Calculated properties

We ran PBEsol on the (110) surface of Fe2CoNi4 in I4/mmm (7.0 Å film) and found that its electron work function is 4.84 eV.
When the (100) surface of TiPt3 in I4/mmm (3.9 Å film) is calculated with HSE06, the electron work function is 4.99 eV. When TiPt3 (Pm-3m) is measured, the work function is 5.02 eV (single crystal, (111) face, ultraviolet photoelectron spectroscopy).
We ran PBEsol on a (010) slab of AgCuAu₂Sn₂ in No. 67 (film thickness 19.9 Å) and found that its electron work function is 4.60 eV.
When a (112̄0) slab of HfWN in No. 156 (film thickness 4.7 Å) is calculated with HSE06, the electron work function is 3.03 eV.